DFT results

fluorite CaF$_{2}$, -0.5% biaxial strain in the (001) plane by DFT (PBE) -> density 3.116 g/cm³, mean distance to the nearest neighbour 2.382 Å, shortest distance from Ca to its first shell of neighbours 2.382 Å, longest distance from Ca to its first shell of neighbours 2.382 Å, strain normal to the (001) plane 0.263 % [observed: unstrained CaF2 (CaF2 type, Fm-3m): density = 3.18 g/cm³]
InP (P63mc), on the lattice of InAs by AM05 -> lowest optical phonon at the zone centre (negative if imaginary) 58.30 cm⁻¹
BiBrS, nanosheet by r2SCAN meta-GGA (remark: doubtful: the k-points may have missed a band edge, or a crossing of bands) -> ionization potential 7.04 eV
MnTe (P6$_{3}$/mmc), -1.2% biaxial strain in the (0001) plane by DFT-LDA -> net moment 0.74 μB per atom
Al$_{2}$As$_{3}$Ga (I$\bar{4}$m2), +1% uniaxial strain along [001] by DFT (PBEsol) -> mean electron mass 0.09 electron masses
HLiO$_{10}$P$_{3}$Ta (C2) by DFT (PBEsol) -> energy of formation -2.01 eV per atom
ZnPbS2 (P4mm), at 4 GPa by LAK (remark: doubtful) -> density of states within about 0.2 eV of the Fermi level 0.051 states/eV per atom
GePtZr (F$\bar{4}$3m) by r2SCAN meta-GGA -> bulk modulus 158 GPa
zinc-blende Si$_{0.5}$Ge$_{0.5}$ by MACE-MPA-0 (machine-learned potential) -> shear modulus (Hill average) 42.90 GPa, Young's modulus (Hill average) 108.1 GPa, elastic constant C11 115.4 GPa, elastic constant C12 55.11 GPa, elastic constant C44 54.33 GPa, Poisson's ratio (Hill average) 0.260
CdS$_{4}$Y$_{2}$ (I$\bar{4}$2d), on the lattice of La2CdS4 by DFT (PBE) -> mean distance to the nearest neighbour 2.629 Å, mean distance from the Y site to its 6 nearest neighbours 2.797 Å
ordered HgSe$_{0.5}$Te$_{0.5}$ (R$\bar{3}$m) by r2SCAN meta-GGA -> volume 26.1 Å³ per atom
As$_{2}$Ba$_{2}$Mn$_{3}$O$_{2}$ (I$\bar{4}$m2), -3% uniaxial strain along [110] by r2SCAN meta-GGA (remark: doubtful) -> spin polarisation near the Fermi level -56.47 %
CsGeI2Br (Pmmm), -1% biaxial strain in the (001) plane by DFT (PBEsol) -> mean electron mass 0.19 electron masses
GeO2 (C2/c) by DFT (PBEsol) -> calculated band gap 3.35 eV [observed: GeO2 (amorphous): optical gap = 5.63 eV]
tetragonal BaO$_{2}$ (I4/mmm) by DFT (PBE) -> lattice constant a 3.853 Å, lattice constant c 6.959 Å, density 5.442 g/cm³, mean distance to the nearest neighbour 1.907 Å [observed: a = 3.78 Å (diffraction), density = 5.43 g/cm³ (tetragonal)]
Al$_{2}$Au$_{2}$KSc (Cm) by DFT (PBE) -> volume 22.5 Å³ per atom
O$_{4}$TaW (Cmmm) by DFT (PBEsol) -> volume 11.3 Å³ per atom
IInLiP (R3m) by PET-OMat-S (machine-learned potential) (remark: without LO-TO splitting) -> top optical phonon 278 cm⁻¹
C$_{2}$GeTi$_{3}$ MAX phase, +1.6% biaxial strain in the (0001) plane by DFT (PBEsol) -> volume 12.3 Å³ per atom
ordered Cd$_{0.8}$Hg$_{0.2}$S (Imm2), +3% biaxial strain in the (001) plane by PET-MAD-S 1.6+D3(BJ) (machine-learned potential) -> volume 25.3 Å³ per atom
Li$_{2}$MoO$_{6}$Zr (R3) by PBE+rVV10L -> hole mass (harmonic mean over directions) 2.030 m_e
Al$_{2}$C$_{4}$Ta$_{3}$Zr$_{3}$ (P3m1), on the lattice of Ti3Ta3Al2C4 by DFT (PBEsol) -> density of states within about 0.4 eV of the Fermi level 0.335 states/eV per atom
FeMo$_{2}$ (P$\bar{3}$m1), P-3m1 order with 42% unlike pairs by DFT (PBEsol) -> density of states within about 0.4 eV of the Fermi level 0.905 states/eV per atom, spin polarisation near the Fermi level 8.25 %, largest spin moment on one atom 2.096 μB, energy relative to the P-3m1 order with 67% unlike pairs -18.83 meV/atom
AsLaSnZn$_{2}$ (P4/nmm) by PET-OMat-S (machine-learned potential) -> elastic constant C44 9.96 GPa, Poisson's ratio (Hill average) 0.442
fluorite-type NiSi$_{2}$ by DFT (PBE) -> lattice constant a 5.448 Å, density 4.718 g/cm³, mean distance to the nearest neighbour 2.359 Å [observed: a = 5.41 Å (C1 (CaF2 type)), density = 4.803 g/cm³ (cubic)]
Cl$_{2}$Co, nanosheet by DFT (PBE) -> ionization potential 6.27 eV
Sc2InGaO6 (R3), +1% biaxial strain in the (11-20) plane by DFT (PBEsol) -> calculated smallest direct gap 3.767 eV
ordered GaP$_{0.5}$As$_{0.5}$ (Pmn2$_{1}$) by DFT (PBEsol) (remark: doubtful) -> mean electronic relative permittivity 12.07, long-wavelength refractive index (mean over directions) 3.474
ordered CdSe$_{0.625}$Te$_{0.375}$ (P3m1) by DFT (PBEsol) -> lattice constant a 4.414 Å, lattice constant c 28.84 Å, density 5.722 g/cm³, mean distance to the nearest neighbour 2.677 Å, shortest distance from Te to its first shell of neighbours 2.766 Å, longest distance from Te to its first shell of neighbours 2.815 Å
Se$_{4}$SnTi (P2/m) by DFT-LDA -> energy of formation -0.68 eV per atom
ZrMoCSi (R3m) by r2SCAN meta-GGA -> density 6.494 g/cm³, mean distance to the nearest neighbour 2.301 Å, lattice constant a 3.264 Å, lattice constant c 18.90 Å, mean distance from the Mo site to its 3 nearest neighbours 2.161 Å
BaBiNaO$_{6}$Zr (F$\bar{4}$3m), +1% biaxial strain in the (001) plane by DFT (PBEsol) (remark: doubtful) -> hole mass (harmonic mean over directions) 1.460 m_e